First-principles data

Ba3Ta4O12 [Im-3m] by r²SCANh => calculated energy band gap 0.00 eV
orthorhombic Ba4AlSbO8 [Cmmm] by G0W0 with spin-orbit coupling => calculated energy band gap 5.07 eV
monoclinic MgZn2Te3 [Cc] by G0W0 with spin-orbit coupling => calculated energy band gap 2.75 eV
α-BaZn2As2 [Pnma] by r²SCAN+rVV10 => calculated energy band gap 0.46 eV; vs measured: BaZn2As2 (tetragonal ThCr2Si2-type (beta), I4/mmm): band gap 0.23 eV (ceramic, four-probe dc conductivity)
monoclinic BiSb3Se6 [P2_1/m] by HSE06 => calculated energy band gap 0.83 eV
tetragonal CuGa2AsTe2 [I-4m2] by HSE06 => calculated energy band gap 0.94 eV
orthorhombic MgCu6Al6 [Immm] by r²SCAN => calculated energy band gap 0.00 eV
monoclinic GeSi2S6 [C2/c] by HSE06 => calculated energy band gap 2.77 eV
cubic CuAlCr4S8 [F-43m] by r²SCAN => calculated energy band gap 1.33 eV
SrBi6V4O20 [P-1] by HSE06 => calculated energy band gap 4.21 eV
monoclinic Ge3Se4 [P2_1/c] by HSE06 => calculated energy band gap 0.95 eV
rhombohedral GaAlSb2 [R3m] by HSE06 => calculated energy band gap 0.99 eV
LiCaBi [Pnma] by HSE06 => calculated energy band gap 1.08 eV
monoclinic HgSH [P2_1/c] by DD-RSH-CAM with spin-orbit coupling => calculated energy band gap 2.92 eV
monoclinic AgZnInTe3 [Cm] by HSE06 => calculated energy band gap 1.02 eV
SrCaP2 [P-62m] by HSE06 => calculated energy band gap 1.13 eV
trigonal Cd5Se4S [P3m1] by HSE06 => calculated energy band gap 1.57 eV
tetragonal Mg3HgTe4 [I-42m] by HSE06 => calculated energy band gap 2.24 eV
SiP [R3m] by HSE06 => calculated energy band gap 1.23 eV; vs measured: SiP (Cmc21): band gap 1.71 eV
rhombohedral BiMg2InO6 [R3] by HSE06 => calculated energy band gap 2.60 eV
ZrS2Br2 [C2/m] by r²SCAN+rVV10 => calculated energy band gap 1.68 eV
Li2MgH4 [Cmmm] by HSE06 => calculated energy band gap 5.04 eV
β-SrCN2 [R-3m] by HSE06 => calculated energy band gap 4.38 eV
monticellite (CaMgSiO4) [Pnma] by HSE06 => calculated energy band gap 6.53 eV
triclinic AgZn3GaS5 [P1] by GW (G0W0@r²SCAN) => calculated energy band gap 3.10 eV
trigonal RaMn2Sb2 [P-3m1] by HSE06 => calculated energy band gap 0.85 eV
anti-Ruddlesden-Popper Sr4P2O [I4/mmm] by HSE06 => calculated energy band gap 1.92 eV
Ti2VO4 [C2/m] by r²SCANh => calculated energy band gap 1.47 eV
orthorhombic PbGa2GeS6 [Fdd2] by G0W0 with spin-orbit coupling => calculated energy band gap 2.77 eV; vs measured: band gap 2.64 eV (orthorhombic)
rock-salt LaSb [Fm-3m] by r²SCAN => calculated energy band gap 0.00 eV; vs measured: band gap 0 eV (NaCl type, a metal, no gap)
SrLa2Te4 [I-42d] by G0W0 with spin-orbit coupling => calculated energy band gap 2.05 eV
Ag3PSe4 [Pmn21] by r²SCAN+rVV10 => calculated energy band gap 0.83 eV